DFT results

* Ga$_{2}$GeO$_{5}$ [No. 58]: HSE calculated smallest direct band-gap energy E$_{g}$,dir 4.48 eV
* Ni$_{3}$O$_{4}$ [No. 65]: r2SCAN+U calculated smallest direct band-gap energy E$_{g}$,dir 1.43 eV
* Mg$_{2}$InSbN$_{4}$ [No. 31]: HSE calculated smallest direct band-gap energy E$_{g}$,dir 2.24 eV, calculated fundamental gap including spin–orbit effects 2.24 eV
* ZnO: HSE calculated smallest direct band-gap energy E$_{g}$,dir 2.53 eV; vs experimental value: band gap 3.4 eV (298 K)
* SrAl$_{2}$O$_{4}$ [No. 5]: HSE calculated smallest direct band-gap energy E$_{g}$,dir 6.04 eV; vs experimental value: SrAl2O4 (P21): optical gap 6.5 eV (onset of fundamental absorption in VUV spectra)
* SrCaMgAs$_{2}$ [No. 36]: HSE calculated smallest direct band-gap energy E$_{g}$,dir 1.84 eV
* rock-salt CsF, treated as non-magnetic: r²SCAN calculated smallest direct band-gap energy E$_{g}$,dir 6.23 eV
* SbF$_{3}$ [No. 40]: HSE calculated smallest direct band-gap energy E$_{g}$,dir 6.33 eV
* Ca3Mo2O7 [Cmc21]: HSE calculated smallest direct band-gap energy E$_{g}$,dir 1.69 eV, density 4.67 g/cm³, energy above the lowest-energy combination of other phases 34 meV atom⁻¹
* barium titanium nitride (BaTiN2) [P4/nmm]: HSE calculated smallest direct band-gap energy E$_{g}$,dir 1.99 eV, calculated fundamental gap including spin–orbit effects 1.73 eV
* Ag$_{2}$I$_{3}$Cl [No. 2]: HSE calculated smallest direct band-gap energy E$_{g}$,dir 1.94 eV
* LiSi$_{2}$O$_{4}$(OH) [No. 12]: HSE calculated smallest direct band-gap energy E$_{g}$,dir 6.37 eV
* Cs2TeO4 [Pnma]: HSE calculated smallest direct band-gap energy E$_{g}$,dir 4.92 eV
* Cd$_{5}$Te$_{4}$Se [No. 156]: HSE calculated smallest direct band-gap energy E$_{g}$,dir 1.17 eV; vs experimental value: Cd5Te4Se (alloy, F-43m): band gap 1.43 eV (photoluminescence)
* SbSiTe3 [R-3]: HSE calculated smallest direct band-gap energy E$_{g}$,dir 0.92 eV; vs experimental value: band gap 0.6 eV (powder, optical absorption edge)
* chalcopyrite CdSiAs$_{2}$ [No. 122]: HSE06+D3 calculated smallest direct band-gap energy E$_{g}$,dir 1.69 eV, density 5.24 g/cm³, energy above the lowest-energy combination of other phases -45 meV atom⁻¹; vs experimental value: band gap 1.6 eV (chalcopyrite, 298 K), density 5.12 g/cm³ (chalcopyrite, from lattice constants)
* CaPbAl$_{4}$O$_{8}$ [No. 44]: HSE calculated smallest direct band-gap energy E$_{g}$,dir 5.25 eV, calculated fundamental gap including spin–orbit effects 4.73 eV
* MgB9N [R-3m]: HSE calculated smallest direct band-gap energy E$_{g}$,dir 2.43 eV
* Cu$_{3}$AsO$_{4}$ [No. 164]: HSE calculated smallest direct band-gap energy E$_{g}$,dir 1.86 eV, calculated fundamental gap including spin–orbit effects 1.51 eV
* Au2SnSeS2 [Cmc21]: HSE calculated smallest direct band-gap energy E$_{g}$,dir 2.11 eV, calculated fundamental gap including spin–orbit effects 1.97 eV
* Na$_{2}$H(BH$_{4}$) [No. 8]: HSE calculated smallest direct band-gap energy E$_{g}$,dir 5.69 eV
* BaB$_{2}$S$_{4}$ [No. 9]: HSE calculated smallest direct band-gap energy E$_{g}$,dir 3.78 eV, calculated fundamental gap including spin–orbit effects 3.68 eV
* Ca$_{3}$GaAs$_{3}$ [No. 62]: HSE calculated smallest direct band-gap energy E$_{g}$,dir 1.00 eV
* CdInAsS [No. 160]: HSE calculated smallest direct band-gap energy E$_{g}$,dir 0.87 eV, calculated fundamental gap including spin–orbit effects 0.74 eV
* monoclinic AlNbO$_{4}$: HSE calculated smallest direct band-gap energy E$_{g}$,dir 4.91 eV
* BaSO4 [I41/amd]: HSE calculated smallest direct band-gap energy E$_{g}$,dir 7.74 eV
* NaNbO2 [P63/mmc]: HSE calculated smallest direct band-gap energy E$_{g}$,dir 2.41 eV, calculated fundamental gap including spin–orbit effects 2.26 eV
* Ba$_{2}$LaFe$_{3}$O$_{9}$ [No. 164]: r²SCAN calculated smallest direct band-gap energy E$_{g}$,dir 0.41 eV
* Zn$_{2}$BeO$_{3}$ [No. 44]: HSE calculated smallest direct band-gap energy E$_{g}$,dir 3.57 eV, density 5.22 g/cm³, energy above the lowest-energy combination of other phases 76 meV atom⁻¹
* RuSi2 [Cmce]: HSE calculated smallest direct band-gap energy E$_{g}$,dir 1.14 eV, calculated fundamental gap including spin–orbit effects 1.12 eV
* CaGeN$_{2}$ [No. 122]: r2SCANh calculated smallest direct band-gap energy E$_{g}$,dir 4.09 eV, density 4.47 g/cm³, energy above the lowest-energy combination of other phases 9 meV atom⁻¹
* pyrochlore Bi$_{2}$Zr$_{2}$O$_{7}$: HSE calculated smallest direct band-gap energy E$_{g}$,dir 4.04 eV, density 7.74 g/cm³, energy above the lowest-energy combination of other phases 78 meV atom⁻¹; vs experimental value: Bi2Zr2O7 (defect fluorite, Fm-3m): band gap 2.27 eV (powder, UV-Vis-NIR diffuse reflectance)